{"formula": "Pb2SiGe3", "sg": "P3m1", "xc": "PET-OMat-S (machine-learned potential)", "frequency of the lowest Γ-point optical mode (negative values denote imaginary frequencies) [cm-1]": 22.26}
{"formula": "Li1 Mg1 O2", "sg": "P4/mmm, No. 123", "case": "10 GPa", "xc": "PBEsol", "a-axis length [Å]": 3.791, "lattice parameter c [Å]": 2.601, "crystallographic density Dx [g/cm³]": 2.810, "⟨dNN⟩ [Å]": 1.996, "O-site bond length averaged over the 2 nearest neighbours [Å]": 1.895}
{"formula": "GaAlO3", "sg": "Cm", "case": "+3% biaxial strain in the (100) plane", "xc": "BLYP+D3(BJ)", "orientationally averaged effective hole mass (harmonic average) [m0]": 3.617}
{"formula": "Co1 Fe9 Pd1 Pt1", "sg": "Pm, No. 6", "xc": "MS2", "calculated bandgap [eV]": 0.0}
{"formula": "B3 Co4", "sg": "C2/c, No. 15", "xc": "revTPSS", "remark": "doubtful: it includes the strain energy of another functional's geometry", "formation energy per atom [eV atom⁻¹]": -0.3}
{"formula": "C1 Li4 O6 Ti1", "sg": "C2, No. 5", "xc": "HSE06", "calculated bandgap [eV]": 6.1}
{"formula": "Hg1 Te2 Zn1", "sg": "P3m1, No. 156", "case": "at the lattice parameters of CdZnTe2", "xc": "LDA", "frequency of the lowest Γ-point optical mode (negative values denote imaginary frequencies) [cm-1]": 26.30}
{"formula": "SnGe3S4", "sg": "Pm", "xc": "PBEsol", "distance from germanium to the closest atom in its first coordination shell [Å]": 2.499, "longest Ge bond length in the first coordination shell [Å]": 3.024}
{"formula": "orthorhombic platinum silicide", "case": "(001) plane strained biaxially by +3%", "xc": "PET-OMAD-S (machine-learned potential)", "cell volume per atom [Å^3/atom]": 15, "measured": "unstrained PtSi (Pnma): volume = 14.95 Å³/atom (diffraction)"}
{"formula": "Co1 Mo1 Ta1", "sg": "P3m1, No. 156", "xc": "SCAN", "electronic density of states near the Fermi level (within about 0.2 eV) [states/eV per atom]": 0.927, "mean Fermi velocity ⟨vF⟩ [10⁵ m/s]": 3.984, "spin polarization near the Fermi level [%]": 0.57, "largest single-site spin moment (m_max) [μ_B]": 1.958}
{"formula": "Ge1 Ni6 Si1", "sg": "P4/mmm, No. 123", "case": "(001) plane strained biaxially by -2%", "xc": "PBE", "remark": "doubtful", "electronic density of states near the Fermi level (within about 0.2 eV) [states/eV per atom]": 0.470}
{"formula": "Mo2 S8 Ta1 W1", "sg": "Imm2, No. 44", "case": "(010) plane strained biaxially by +3.6%", "xc": "r²SCAN+D3(BJ)", "longest Ta bond length in the first coordination shell [Å]": 2.481, "(010) out-of-plane strain [%]": -1.030}
{"formula": "gallium arsenide (GaAs)", "sg": "I4mm, No. 107", "case": "1.5 GPa", "xc": "rVV10", "density of states at the Fermi level [states/eV per atom]": 0.470, "mean Fermi velocity ⟨vF⟩ [10⁵ m/s]": 7.775}
{"formula": "C2 Si1 Ti1", "sg": "P3m1, No. 156", "case": "-1% [0001] uniaxial strain", "xc": "PBEsol", "total energy per atom referenced to zero strain [meV per atom]": 0.414, "σ (uniaxial, tension positive) [GPa]": -1.077}
{"formula": "Ni2 W1", "sg": "I4/mmm, No. 139", "xc": "PBE", "remark": "doubtful: the cell is unstable against strain in DFT", "elastic stiffness c11 [GPa]": 260.6, "elastic stiffness c12 [GPa]": 280.6, "elastic stiffness c13 [GPa]": 190.1, "elastic stiffness c33 [GPa]": 429.2, "elastic stiffness c44 [GPa]": 107.2}
{"formula": "Cu1 Ni2 O6 Te1", "sg": "R3, No. 146", "xc": "MACE-MPA-0 (machine-learned potential)", "remark": "without LO-TO splitting", "maximum zone-center phonon frequency (no LO-TO splitting) [cm-1]": 621}
{"formula": "Pt1 S4 Se2 Sn2", "case": "two-dimensional structure, isotropic in-plane strain of -1.6%", "xc": "HSE06@PBE", "calculated bandgap [eV]": 2.1}
{"formula": "gadolinium oxytelluride (Gd2O2Te)", "sg": "I4/mmm, No. 139", "xc": "r2SCAN", "orientationally averaged effective hole mass (harmonic average) [m0]": 0.436, "largest single-site spin moment (m_max) [μ_B]": 6.754}
{"formula": "hcp palladium", "xc": "r2SCAN", "bulk modulus [GPa]": 184, "measured": "Pd (Fm-3m): bulk modulus = 180.8 GPa (298 K, isothermal)"}
{"formula": "SnSiO4", "sg": "Cmmm", "case": "-0.8% biaxial strain in the (100) plane", "xc": "LDA", "cell volume per atom [Å^3/atom]": 10}
{"formula": "Fe1 Li1 P1", "sg": "P4/nmm, No. 129", "case": "-1.5% [001] uniaxial strain", "xc": "r2SCAN", "frequency of the lowest Γ-point optical mode (negative values denote imaginary frequencies) [cm-1]": 248.8}
{"formula": "lead bromide (PbBr2)", "sg": "P42/mnm, No. 136", "xc": "r2SCAN", "remark": "doubtful", "effective mass of electrons [m0]": 0.49}
{"formula": "CsIn2FeF10", "sg": "Pmma", "xc": "PBE+U", "magnetization M [μ_B/atom]": 0.0}
{"formula": "Ca4 Hf1 N4", "sg": "P-1, No. 2", "case": "(100) in-plane biaxial strain of +2%, no out-of-plane cell relaxation", "xc": "PBEsol", "effective mass of electrons [m0]": 0.38}
{"formula": "Al1 In1 O3", "sg": "R3c, No. 161", "case": "+0.75% [1-100] uniaxial strain", "xc": "LDA", "orientationally averaged effective hole mass (harmonic average) [m0]": 2.906}
{"formula": "Hf1 Se2 Te2 W1", "sg": "P2/m, No. 10", "xc": "r2SCAN", "electronic density of states near the Fermi level (within about 0.2 eV) [states/eV per atom]": 0.546}
{"formula": "rock-salt zirconium carbide", "sg": "Fm-3m, No. 225", "xc": "PBEsol", "remark": "without LO-TO splitting", "maximum zone-center phonon frequency (no LO-TO splitting) [cm-1]": 440, "measured": "zone-centre TO phonon = 13 THz (zone-centre optical mode, TO and LO not distinguished)"}
{"formula": "Al4 As1 Ga4 P7", "sg": "P3m1, No. 156", "case": "-1% [0001] uniaxial strain", "xc": "GLLB-SC", "effective mass of electrons [m0]": 0.35}
{"formula": "O6 Pb3 S1", "sg": "P21/m, No. 11", "xc": "rev-vdW-DF2", "formation energy per atom [eV atom⁻¹]": -1.5, "measured": "formation enthalpy = -334.4 kcal/mol, or -1.45 eV/atom (298 K)"}
{"formula": "F12 Mn1 Sb2", "case": "two-dimensional structure, uniaxial strain of +1.5% in the sheet plane, transverse to the shortest primitive vector, no Poisson relaxation", "xc": "r2SCAN", "magnetization M [μ_B/atom]": 0.3}
{"formula": "Al1 N6 Sc3 Y2", "sg": "P3m1, No. 156", "case": "(0001) plane strained biaxially by +1%", "xc": "PET-OMat-S (machine-learned potential)", "total energy per atom referenced to zero strain [meV per atom]": 3.156, "average in-plane stress (tensile positive) [GPa]": 4.122}
{"formula": "Al10 Nb1 W1", "sg": "P312, No. 149", "xc": "PET-OMat-S (machine-learned potential)", "remark": "without LO-TO splitting", "maximum zone-center phonon frequency (no LO-TO splitting) [cm-1]": 372}